Simulation summary

Compound; Space group; System; Method; Remark; Result; experiment
GaAlO₃; Pmn2₁, orthorhombic; biaxially strained by +1% in the (001) plane; DFT-LDA; doubtful; hole mass (harmonic mean over directions) 2.479 m_e; -
VCrN₂; P6₃/mmc, hexagonal; -; DFT (r2SCAN); doubtful: it includes the strain energy of another functional's geometry; formation energy -0.9 eV per atom; -
Ga₃As₂Sb; P3m1, trigonal; +2.25% shear deformation between [11-20] and [1-100]; LDA (VWN); -; calculated band gap 0.0 eV; -
tantalum(IV) sulfide; -; atomically thin sheet; RPBE; -; work function 5.8 eV; -
Ba3WO6; R-3; -; WC; doubtful; hole mass (harmonic mean over directions) 3.745 m_e; -
HfZrNb₂S₈; C2/m, monoclinic; -; DFT (r2SCAN); -; volume 22 Å³ per atom; -
Al2AsSb; Cm; -; DFT (PBEsol); -; calculated band gap 0.6 eV; -
Hf₂WTiO₈; Cmm2, orthorhombic; -3.6% [001] uniaxial strain, lateral dimensions fixed; DFT (PBEsol); -; "mean distance to the nearest neighbour 1.974 Å; shortest distance from Hf to its first shell of neighbours 2.024 Å; longest distance from Hf to its first shell of neighbours 2.080 Å"; -
Ti4VCN4; Immm; +1.6% biaxial strain in the (001) plane; rSCAN; -; density of states within about 0.2 eV of the Fermi level 0.490 states/eV per atom; -
Fe3PtSeTe3; P3m1; -; revTPSS; doubtful: it includes the strain energy of another functional's geometry; formation energy 0.0 eV per atom; -
GaVC₂; P6₃mc, hexagonal; -; DFT (PBEsol); -; volume 12 Å³ per atom; -
Y₂Se₂Te; -; atomically thin sheet; DFT-LDA; -; electron affinity 5.1 eV; -
Na₂Mg₂CS; P4mm, tetragonal; -; DFT (PBEsol); -; volume 18 Å³ per atom; -
IrCoNiSi₆; I4mm, tetragonal; at 12 GPa; DFT-LDA; -; volume 13 Å³ per atom; -
B2 IrAl; Pm-3m, cubic; -; DFT (r2SCAN); -; volume 13 Å³ per atom; -
MnS; Cmc21; -0.75% uniaxial strain along [100]; DFT (PBE); -; net magnetic moment 0.0 μB per atom; -
anatase (titania); -; -; DFT (PBEsol); without LO-TO splitting; highest zone-center phonon frequency 621 cm⁻¹; highest zone-centre phonon = 639 cm⁻¹ (anatase, powder, Raman)
antifluorite dipotassium telluride; -; -; GW (G0W0@LDA); -; calculated smallest direct gap 3.581 eV; -
Na₆NI₃; Fm-3m, cubic; -; PET-MAD-S 1.6 (machine-learned potential); -; "elastic constant C11 34.67 GPa; elastic constant C12 4.93 GPa; elastic constant C44 -3.07 GPa"; -
LiAuSb; P4/nmm, tetragonal; biaxially strained by -1% in the (100) plane; DFT (r2SCAN); -; "density of states within about 0.2 eV of the Fermi level 0.470 states/eV per atom; energy relative to the unstrained cell 1.316 meV/atom; mean in-plane stress, positive in tension -0.770 GPa"; -
manganese gallium nitride; Pm-3m, cubic; -; PET-OMat-S (machine-learned potential); -; formation energy -0.3 eV per atom; -
L12 Fe3Pt; Pm-3m; +2% biaxial strain in the (001) plane, other dimensions held; DFT (PBE); doubtful; energy relative to the unstrained cell 11.44 meV/atom; -
ordered Sn₀.₂Si₀.₈; R-3m, rhombohedral; biaxially strained by +2.4% in the (10-10) plane; DFT (PBE); -; volume 24 Å³ per atom; -
GaInPSb; R3m, rhombohedral; uniaxially strained by +1.6% along [0001]; hybrid DFT (HSE06); -; calculated smallest direct gap 0.672 eV; -